TmMgGa (P-62m): theory against experiment

### Volume
| source | value | notes |
|---|---|---|
| r2SCAN meta-GGA | 21.59 Å³/atom | calculated |
| r2SCAN+rVV10 | 21.34 Å³/atom | calculated |
| DFT (PBE) | 21.98 Å³/atom | calculated |
| measured | 21.75 Å³/atom | diffraction |